* chalcopyrite AgGaTe2: G0W0 with the Wannier-Mott model (from r2SCAN) (remark: with the binding by the Wannier-Mott model) calculated optical gap E_opt from G_0W_0 plus the Bethe-Salpeter equation 1.22 eV [expt.: band gap = 1.32 eV (chalcopyrite, 300 K)]
* BaBS3 (space group P1): G0W0 with the Bethe-Salpeter equation (from r2SCAN) calculated optical gap E_opt from G_0W_0 plus the Bethe-Salpeter equation 2.76 eV, lowest zero-momentum exciton energy EX (G0W0/BSE) 2.79 eV, calculated Eb of the optical-gap exciton 0.42 eV
* TlNbTeO6 (space group Ima2): G0W0 with the Bethe-Salpeter equation (from r2SCAN) (remark: estimated for the indirect exciton, with the direct one at 4.17 eV) calculated optical gap E_opt from G_0W_0 plus the Bethe-Salpeter equation 3.86 eV
* MgAl2GeN4 (space group #31): G0W0 with the Wannier-Mott model (from r2SCAN) (remark: with the binding by the Wannier-Mott model) calculated optical gap E_opt from G_0W_0 plus the Bethe-Salpeter equation 5.34 eV, lowest zero-momentum exciton energy EX (G0W0/BSE) 5.34 eV
* wolframite InTaO4: G0W0 with the Bethe-Salpeter equation (from r2SCAN) (remark: estimated for the indirect exciton, with the direct one at 5.25 eV) calculated optical gap E_opt from G_0W_0 plus the Bethe-Salpeter equation 5.05 eV
* ordered Mg0.75Zn0.25Te (space group #215): G0W0 with the Wannier-Mott model (from r2SCAN) (remark: with the binding by the Wannier-Mott model) calculated optical gap E_opt from G_0W_0 plus the Bethe-Salpeter equation 3.43 eV
* Ag2TiO3 (space group C2/c): G0W0 with the Bethe-Salpeter equation (from r2SCAN) calculated optical gap E_opt from G_0W_0 plus the Bethe-Salpeter equation 2.31 eV, lowest zero-momentum exciton energy EX (G0W0/BSE) 2.31 eV, calculated Eb of the optical-gap exciton 0.33 eV
* double perovskite Ba2InTaO6: G0W0 with the Bethe-Salpeter equation (from r2SCAN) calculated optical gap E_opt from G_0W_0 plus the Bethe-Salpeter equation 5.35 eV, lowest zero-momentum exciton energy EX (G0W0/BSE) 5.35 eV, calculated Eb of the optical-gap exciton 1.08 eV
* SrTeO4 (space group #60): G0W0 with the Bethe-Salpeter equation (from r2SCAN) calculated optical gap E_opt from G_0W_0 plus the Bethe-Salpeter equation 4.47 eV, lowest zero-momentum exciton energy EX (G0W0/BSE) 4.48 eV, calculated Eb of the optical-gap exciton 0.93 eV
* K3BiO4 (space group #2): G0W0 with the Bethe-Salpeter equation (from r2SCAN) calculated optical gap E_opt from G_0W_0 plus the Bethe-Salpeter equation 2.43 eV, lowest zero-momentum exciton energy EX (G0W0/BSE) 2.46 eV, calculated Eb of the optical-gap exciton 1.30 eV
* Li2MgO2 (space group #164): G0W0 with the Bethe-Salpeter equation (from r2SCAN) calculated optical gap E_opt from G_0W_0 plus the Bethe-Salpeter equation 7.65 eV, lowest zero-momentum exciton energy EX (G0W0/BSE) 7.65 eV, calculated Eb of the optical-gap exciton 0.71 eV
* Al2GeSe (space group I-42d): G0W0 with the Wannier-Mott model (from r2SCAN) (remark: estimated for the indirect exciton, with the direct one at 2.26 eV, and with the binding by the Wannier-Mott model) calculated optical gap E_opt from G_0W_0 plus the Bethe-Salpeter equation 2.07 eV
* ordered Sc0.5Al0.5N (space group #26): G0W0 with the Bethe-Salpeter equation (from r2SCAN) (remark: estimated for the indirect exciton, with the direct one at 4.20 eV) calculated optical gap E_opt from G_0W_0 plus the Bethe-Salpeter equation 4.12 eV
* LuPtF7 (space group P21/c): G0W0 with the Bethe-Salpeter equation (from r2SCAN) calculated optical gap E_opt from G_0W_0 plus the Bethe-Salpeter equation 2.89 eV, lowest zero-momentum exciton energy EX (G0W0/BSE) 2.89 eV, calculated Eb of the optical-gap exciton 3.41 eV
* BaLa2PtO5 (space group P4/mbm): G0W0 with the Bethe-Salpeter equation (from r2SCAN) (remark: estimated for the indirect exciton, with the direct one at 3.68 eV) calculated optical gap E_opt from G_0W_0 plus the Bethe-Salpeter equation 3.41 eV
* K2TeO3 (space group #147): G0W0 with the Bethe-Salpeter equation (from r2SCAN) (remark: estimated for the indirect exciton, with the direct one at 4.78 eV) calculated optical gap E_opt from G_0W_0 plus the Bethe-Salpeter equation 4.55 eV
* LiGe2N3 (space group #36): G0W0 with the Wannier-Mott model (from r2SCAN) (remark: with the binding by the Wannier-Mott model) calculated optical gap E_opt from G_0W_0 plus the Bethe-Salpeter equation 4.65 eV, lowest zero-momentum exciton energy EX (G0W0/BSE) 4.65 eV [expt.: band gap = 4.16 eV]
* CaTi2O5 (space group #63): G0W0 with the Bethe-Salpeter equation (from r2SCAN) calculated optical gap E_opt from G_0W_0 plus the Bethe-Salpeter equation 3.82 eV, lowest zero-momentum exciton energy EX (G0W0/BSE) 3.89 eV, calculated Eb of the optical-gap exciton 0.55 eV
* ZnCN2 (space group #122): G0W0 with the Bethe-Salpeter equation (from r2SCAN) (remark: estimated for the indirect exciton, with the direct one at 5.28 eV) calculated optical gap E_opt from G_0W_0 plus the Bethe-Salpeter equation 4.85 eV [expt.: band gap = 4.32 eV (indirect gap)]
* BaO3 (space group Aea2): G0W0 with the Bethe-Salpeter equation (from r2SCAN) calculated optical gap E_opt from G_0W_0 plus the Bethe-Salpeter equation 3.87 eV, lowest zero-momentum exciton energy EX (G0W0/BSE) 3.87 eV, calculated Eb of the optical-gap exciton 1.85 eV
* Zn3Ta2O8 (space group #15): G0W0 with the Bethe-Salpeter equation (from r2SCAN) calculated optical gap E_opt from G_0W_0 plus the Bethe-Salpeter equation 5.24 eV, lowest zero-momentum exciton energy EX (G0W0/BSE) 5.29 eV, calculated Eb of the optical-gap exciton 0.56 eV [expt.: band gap = 4.5 eV (powder, UV-Vis diffuse reflectance)]